Computed values

compound; space group; case; experimental value; theory; mean atomic volume [Å^3/atom]
Mo6Co7 intermetallic; R-3m, #166; at a pressure of 4.5 GPa; Mo6Co7 (R-3m) at ambient pressure: volume 12.90 Å³/atom (diffraction); EAM (force field); 13.3